{"compound": "cubic H2La", "system": "+1% biaxial strain in the (001) plane", "method": "DFT (PBE)", "average volume per atom [Å³ per atom]": 15.2, "lab value": "unstrained H2La (Fm-3m): volume 15.00 Å³/atom (diffraction)"}
{"compound": "Ni2ScSi2", "space_group": "Fmmm", "method": "DFT (PBEsol)", "lattice parameter a [Å]": 5.324, "lattice parameter b [Å]": 5.334, "lattice parameter c [Å]": 9.547, "density [g/cc]": 5.354, "mean nearest-neighbour distance [Å]": 2.382, "Sc–neighbour distance averaged over the 16 closest atoms [Å]": 2.972}
{"compound": "zinc-blende BP", "space_group": "F-43m", "system": "-0.5% uniaxial strain along [111]", "method": "TPSS", "strain energy [meV per atom]": 0.393, "uniaxial stress (tension positive) [GPa]": -2.048}
{"compound": "NTiW", "space_group": "P3m1", "method": "PET-MAD-S 1.6 (machine-learned potential)", "bulk elastic modulus [GPa]": 271}
{"compound": "AlAs", "system": "-2.4% uniaxial strain along [110]", "method": "DFT (PBEsol)", "density [g/cc]": 3.729, "mean nearest-neighbour distance [Å]": 2.445, "shortest As–neighbor distance in the first coordination shell [Å]": 2.445, "maximum distance from As to its first-shell neighbors [Å]": 2.460, "average transverse strain [%]": 0.610, "lab value": "unstrained AlAs (F-43m): density 3.7 g/cm³"}
{"compound": "rock-salt FNa", "method": "DFT (PBEsol)", "lattice parameter a [Å]": 4.632, "density [g/cc]": 2.805, "mean nearest-neighbour distance [Å]": 2.316, "shortest F–neighbor distance in the first coordination shell [Å]": 2.316, "maximum distance from F to its first-shell neighbors [Å]": 2.316, "lab value": "a = 4.62 Å (298 K, x-ray diffraction), density 2.804 g/cm³ (rock salt, X-ray density)"}
{"compound": "CNbTi", "space_group": "R3m", "method": "DFT (PBEsol)", "elastic stiffness c13 [GPa]": 115.6, "elastic stiffness c33 [GPa]": 273.2, "elastic stiffness c44 [GPa]": 10.78, "free-carrier plasma energy averaged over all directions [eV]": 4.460, "free-carrier plasma energy in the ab plane [eV]": 4.286, "c-axis Drude plasma frequency [eV]": 4.789}
{"compound": "half-Heusler ScNiSb", "space_group": "F-43m", "system": "+2.25% biaxial strain in the (001) plane", "method": "vdW-DF-cx", "average volume per atom [Å³ per atom]": 19.2}
{"compound": "NiRhTi2", "space_group": "P4/mmm", "method": "MACE-MPA-0 (machine-learned potential)", "E_form [eV atom⁻¹]": -0.56}
{"compound": "quartz (O2Si)", "space_group": "P3121", "method": "PET-OMAD-S (machine-learned potential)", "remark": "without LO-TO splitting", "highest-frequency Γ mode without LO–TO splitting [1/cm]": 1125, "lab value": "highest zone-centre phonon 1157 cm⁻¹ (1.5 K, infrared reflectivity fit)"}
{"compound": "AgCNO", "space_group": "R3m", "method": "r2SCAN meta-GGA", "directionally averaged hole effective mass (harmonic mean) [m₀]": 1.236}
{"compound": "C2SiW", "space_group": "P63mc", "method": "PET-OMat-S (machine-learned potential)", "lowest q = 0 optical phonon frequency ν_opt (minus sign if imaginary) [1/cm]": 57.30}
{"compound": "breithauptite (NiSb)", "space_group": "P63/mmc", "method": "DFT-LDA", "density of states N(E) averaged over approximately E_F ± 0.2 eV [states/eV per atom]": 0.508}
{"compound": "N2NbZr", "space_group": "P-6m2", "method": "r2SCAN meta-GGA", "E_form [eV atom⁻¹]": -1.57}
{"compound": "ordered Sc0.5In0.5N", "space_group": "R-3m", "method": "r2SCAN meta-GGA", "remark": "without LO-TO splitting", "highest-frequency Γ mode without LO–TO splitting [1/cm]": 598}
{"compound": "rock-salt RbF", "space_group": "Fm-3m", "method": "PET-OMAD-S (machine-learned potential)", "Poisson's ratio ν_H in the Hill approximation": 0.278, "polycrystalline longitudinal sound velocity [km/s]": 3.513, "v_t (polycrystal) [km/s]": 1.949, "Debye temperature from elastic constants [K]": 230.3, "lab value": "Poisson's ratio 0.303 (rock salt, single crystal, 300 K, Hill average from single-crystal constants, ultrasonic pulse), longitudinal speed of sound 3.42 km/s (rock salt, polycrystal), transverse speed of sound 1.82 km/s (rock salt, polycrystal), Debye temperature 222 K (rocksalt, from elastic constants, zero-temperature value from experimental elastic constants)"}